DFT results

In4YSc3N8 [P3m1] was studied in PBEsol, where its conduction-band effective mass equals 0.19 m₀.
Nb$_{2}$CN [Imm2] was studied in PBE, where its enthalpy of formation equals -0.73 eV/atom.
MoSeS [P$\bar{3}$m1] (under biaxial strain of +0.8% in the (0001) plane) was studied in LDA, where its conduction-band effective mass equals 0.58 m₀.
Within RPBE, CsLaNb2O7 [P4/mmm] (-2% uniaxial strain along [100]) is found to have a calculated lowest direct bandgap of 1.772 eV.
Within LDA, Hf$_{3}$Nb$_{3}$CrN$_{7}$ [Cm] (under biaxial strain of +1.5% in the (010) plane) is found to have a DOS near E$_{F}$ (about ±0.4 eV) of 0.358 states/eV per atom, a strain energy of 7.391 meV atom⁻¹ and an average in-plane stress (tensile positive) of 7.455 GPa.
Within PBEsol, ordered In$_{0.5}$Ga$_{0.5}$N [P3m1] is found to have a C$_{33}$ of 308.0 GPa, a C$_{44}$ of 58.24 GPa, a Poisson's ratio (Hill) of 0.302, a Vickers hardness H$_{V}$ from an empirical formula of 10.64 GPa, a polycrystalline longitudinal elastic wave velocity v$_{l}$ of 6.143 km s⁻¹ and a polycrystalline transverse sound velocity of 3.270 km s⁻¹.
A two-dimensional crystal of ordered InSe$_{0.5}$S$_{0.5}$ (biaxial in-plane strain ε = +1.2%) was studied in PET-MAD-S 1.6 (machine-learned potential), where its lowest zone-centre optic mode frequency (negative when imaginary) equals 36.69 1/cm.
Within r2SCAN, La$_{2}$OSe$_{2}$ [Pnma] (lattice fixed to that of Gd$_{2}$OSe$_{2}$) is found to have a calculated lowest direct bandgap of 1.636 eV.
MgZnO2 [Cm] (-1.5% uniaxial strain along [100]) was studied in PET-OMAD-S (machine-learned potential), where its cell volume per atom equals 11.8 Å³/atom.
ordered In$_{0.5}$Ga$_{0.5}$P [P3m1] was studied in PBEsol+D3(BJ), where its enthalpy of formation equals -0.22 eV/atom.
Within PBE, LiSc [P4mm] (remark: doubtful: it includes the strain energy of another functional's geometry) is found to have a ΔE relative to the P4/nmm ordered structure (17% unlike pairs) of 47.45 meV atom⁻¹.
Within LDA, Ti$_{2}$CO [R$\bar{3}$m] (under biaxial strain of -1% in the (11$\bar{2}$0) plane) is found to have a DOS near E$_{F}$ (about ±0.2 eV) of 0.405 states/eV per atom.
Within PW91, AgCu$_{2}$Sb [P3m1] is found to have a cell volume per atom of 17.5 Å³/atom.
Experiment gives CsSn2Br5 (I4/mcm) an optical gap of 3.3 eV (powder, diffuse reflectance). CsSn$_{2}$Br$_{5}$ [I4/mcm] was studied in LDA, where its calculated lowest direct bandgap equals 2.496 eV.
Within PBEsol, ordered RbCl$_{0.5}$I$_{0.5}$ [R$\bar{3}$m] is found to have a calculated E$_{g}$ of 3.54 eV.
ordered MoS$_{1.5}$Se$_{0.5}$ [P3m1] was studied in PBE+D3(BJ), where its cell volume per atom equals 17.9 Å³/atom.